Compound & Symmetry & Case & Theory & Remark & Result & expt. \\
\hline
Nb2Cr3Fe & R-3m & Mo substituting for Nb, 1 in 8 & DFT-r2SCAN & - & substitution energy 0.41 eV & - \\
ScNbB$_3$ & No. 63 & (001) face, 6.2 Å thick film & DFT-PBEsol & - & density of states within about 0.2 eV of the Fermi level 0.512 states/eV per atom & - \\
CoSI & No. 12 & - & DFT (LDA) & - & calculated band gap 0.15 eV & - \\
Ag$_5$F$_3$Br$_2$ & No. 12 & neutral Ag vacancy (10-fold site), 30-atom cell, chemical potentials of the pure elements & DFT (LDA) & doubtful: it includes the strain energy of another functional's geometry & formation energy 0.34 eV & - \\
RbScHgBr$_6$ & No. 149 & - & optPBE-vdW & - & mean electron effective mass 0.67 m_e & - \\
TaRhSi & No. 62 & substitutional Ti impurity at the Ta site, 1 of 8 replaced & DFT-r2SCAN & - & lattice constant a 6.363 Å; lattice constant b 3.744 Å; lattice constant c 7.287 Å; mean distance from the doped site to its 15 nearest neighbours 2.934 Å; change in volume per atom -0.153 % & - \\
NaInSb & No. 1 & - & SCAN+rVV10 & - & calculated gap between filled and empty levels 0.000 eV & - \\
hcp Ca & No. 194 & (0001) face, 12.8 Å thick film & DFT-r2SCAN & - & work function 3.14 eV & Ca (Fm-3m): work function 2.87 eV \\